{"formula": "In₃AsS₃", "sg": "Cm, #8", "xc": "r2SCAN", "volume per atom [Å³ per atom]": 28}
{"formula": "Hf₂Au₃Rh", "sg": "P4mm, #99", "xc": "PBEsol", "density of states within about 0.2 eV of the Fermi energy [states/eV per atom]": 0.459, "direction-averaged ωp [eV]": 3.284, "ħω_p,ab [eV]": 3.793, "intraband plasma frequency ωp (E ∥ c) [eV]": 1.891, "direction-averaged ρλ [10⁻¹⁶ Ω m²]": 19.53, "ρλ perpendicular to the c-axis [10⁻¹⁶ Ω m²]": 14.86}
{"formula": "Cs₂ZrCl₆ (cesium zirconium chloride)", "sg": "P-3m1, #164", "case": "+0.5% uniaxial strain along [1-100]", "xc": "PET-OMAD-S (machine-learned potential)", "energy relative to the unstrained structure [meV per atom]": 0.056, "tension-positive uniaxial stress [GPa]": 0.119}
{"formula": "TiSn2Se6", "sg": "C2/m", "case": "-1% biaxial strain in the (001) plane", "xc": "HSE06", "remark": "doubtful", "computed bandgap energy [eV]": 0.4}
{"formula": "zinc-blende cadmium selenide", "sg": "F-43m, #216", "case": "-3% biaxial strain in the (110) plane, other dimensions held", "xc": "LDA", "remark": "without LO-TO splitting", "maximum zone-center phonon frequency (no LO-TO splitting) [1/cm]": 199, "experimental value": "unstrained CdSe (zincblende, F-43m): zone-centre TO phonon = 169 cm⁻¹ (300 K)"}
{"formula": "NbWS₄", "sg": "C2/m, #12", "xc": "r²SCAN+rVV10", "density of states within about 0.2 eV of the Fermi energy [states/eV per atom]": 0.498}
{"formula": "GeSiO₃", "sg": "R-3, #148", "xc": "LDA", "remark": "doubtful: it relaxed to a cell whose proportions differ from the given one's by over 8%; without LO-TO splitting", "maximum zone-center phonon frequency (no LO-TO splitting) [1/cm]": 785}
{"formula": "CaSi₂Al₂", "sg": "P4/nmm, #129", "xc": "PET-OMat-S (machine-learned potential)", "volume per atom [Å³ per atom]": 20, "experimental value": "CaSi2Al2 (P-3m1): volume = 21.11 Å³/atom (diffraction)"}
{"formula": "ordered CdS₀.₄Se₀.₆", "sg": "Imm2, #44", "xc": "HSE12s", "computed bandgap energy [eV]": 1.7}
{"formula": "Na₂TiF₆ (sodium hexafluorotitanate)", "sg": "P-62m, #189", "xc": "r2SCAN", "computed direct band gap [eV]": 4.423}
{"formula": "Cs2HfCl4Br2", "sg": "C2/m", "xc": "LDA", "volume per atom [Å³ per atom]": 29}
{"formula": "SrNiRuGe₂", "sg": "I-4m2, #119", "xc": "rMS-RPBEl", "volume per atom [Å³ per atom]": 19}
{"formula": "LaSc2Si3", "sg": "P4/mmm", "xc": "HSE06", "remark": "doubtful: the cell is unstable against strain in DFT", "bulk elastic modulus [GPa]": 82}
{"formula": "WMo2", "sg": "P-1", "xc": "PBEsol", "remark": "without LO-TO splitting", "maximum zone-center phonon frequency (no LO-TO splitting) [1/cm]": 265}
{"formula": "InGaAl₂Sb₄", "sg": "I-4, #82", "xc": "PBEsol", "remark": "doubtful", "average ε∞": 14.76, "lattice thermal conductivity at 300 K, averaged over x, y and z [W/(m·K)]": 15.07, "phonon thermal conductivity κph in the plane normal to c at 300 K [W/(m·K)]": 15.64, "c-axis component of the lattice thermal conductivity tensor at 300 K [W/(m·K)]": 13.93, "isotopically pure lattice thermal conductivity κ_pure at 300 K, averaged over x, y and z [W/(m·K)]": 15.19, "directionally averaged long-wavelength refractive index": 3.842}
{"formula": "LaScP", "sg": "I4/mmm, #139", "xc": "WC", "density of states within about 0.2 eV of the Fermi energy [states/eV per atom]": 1.357}
{"formula": "K₂Li₂HfSe₄", "sg": "C2/m, #12", "xc": "PBEsol", "remark": "doubtful", "static dielectric constant ε0": 24}
{"formula": "Mg₃La", "sg": "Pm-3m, #221", "xc": "PBEsol", "density of states within about 0.2 eV of the Fermi energy [states/eV per atom]": 1.163, "mean magnitude of the group velocity on the Fermi surface [10⁵ m/s]": 3.181}
{"formula": "body-centered cubic vanadium", "case": "+0.75% uniaxial strain along [111]", "xc": "PBEsol", "mean magnitude of the group velocity on the Fermi surface [10⁵ m/s]": 4.056, "direction-averaged ωp [eV]": 8.423, "ħω_p,ab [eV]": 8.414, "intraband plasma frequency ωp (E ∥ c) [eV]": 8.442, "direction-averaged ρλ [10⁻¹⁶ Ω m²]": 3.369, "ρλ perpendicular to the c-axis [10⁻¹⁶ Ω m²]": 3.382, "experimental value": "unstrained V (Im-3m): plasma energy = 4.92 eV (from infrared Drude fit, optical), plasma energy = 5.16 eV (Drude fit by eye to infrared optical constants)"}
{"formula": "Fr₂Ag₃I₂Br₃", "sg": "C2/m, #12", "xc": "PBEsol", "lowest zone-center optical phonon frequency (negative if imaginary) [1/cm]": -40.08, "average ε∞": 4.234, "directionally averaged long-wavelength refractive index": 2.058}
{"formula": "ordered Mg₀.₅Zn₀.₅Se", "sg": "R3m, #160", "case": "-3.6% biaxial strain in the (0001) plane", "xc": "PBEsol", "volume per atom [Å³ per atom]": 23}
{"formula": "AgInGa4S4Se4", "sg": "P-42m", "case": "+1.5% shear strain between [110] and [001]", "xc": "HSE06", "computed direct band gap [eV]": 1.673, "energy relative to the unstrained structure [meV per atom]": 0.327, "shear stress component [GPa]": 0.283}
{"formula": "ordered LiTe₀.₇₅S₀.₂₅", "sg": "P1, #1", "xc": "GW (G0W0 from HSE06)", "computed bandgap energy [eV]": 1.9}
{"formula": "YNiAuZn", "sg": "R3m", "case": "+1.5% biaxial strain in the (0001) plane", "xc": "SevenNet-l3i5 (machine-learned potential)", "remark": "without LO-TO splitting", "maximum zone-center phonon frequency (no LO-TO splitting) [1/cm]": 179}
{"formula": "Fr₂Na₃I₂Cl₃", "sg": "Cm, #8", "xc": "PET-MAD-S 1.6 (machine-learned potential)", "enthalpy of formation [eV atom⁻¹]": -1.9}
{"formula": "Fe₂Ni₄MgHgN₂", "sg": "I4/mmm, #139", "xc": "PBEsol", "magnetic moment [μB per atom]": 0.4}
{"formula": "HfSn₂", "sg": "Cmcm, #63", "xc": "PBEsol", "volume per atom [Å³ per atom]": 22}
{"formula": "BaGeTeO6", "sg": "P-6c2", "xc": "PBEsol", "bulk elastic modulus [GPa]": 101}
{"formula": "HfNbPtS6", "sg": "P3m1", "xc": "HSE06", "density of states within about 0.2 eV of the Fermi energy [states/eV per atom]": 0.184}
{"formula": "AgAlSiS4", "sg": "I-4", "xc": "PBEsol", "remark": "without LO-TO splitting", "maximum zone-center phonon frequency (no LO-TO splitting) [1/cm]": 518}
{"formula": "Er₂BiN₂", "sg": "I4/mmm, #139", "case": "on the lattice of Er2BiO2", "xc": "PBEsol", "⟨dNN⟩ [Å]": 2.453, "mean N-site bond distance (CN = 4) [Å]": 2.168}
{"formula": "Heusler MnRh₂Al", "xc": "HSE06", "enthalpy of formation [eV atom⁻¹]": -1.0}